DFT results

When PbS (Fm-3m) is measured, the band gap is 0.41 eV (powder, diffuse reflectance). Calculations on galena (lead sulfide) in Fm3̄m with WC yield a calculated band-gap energy of 0.20 eV.
Experimentally, GaP (F-43m) at ambient pressure has a band gap of 2.24 eV (300 K). With DFT-PBEsol, we obtain for zinc-blende gallium phosphide in F4̄3m (at 2 GPa) a calculated band-gap energy of 1.41 eV.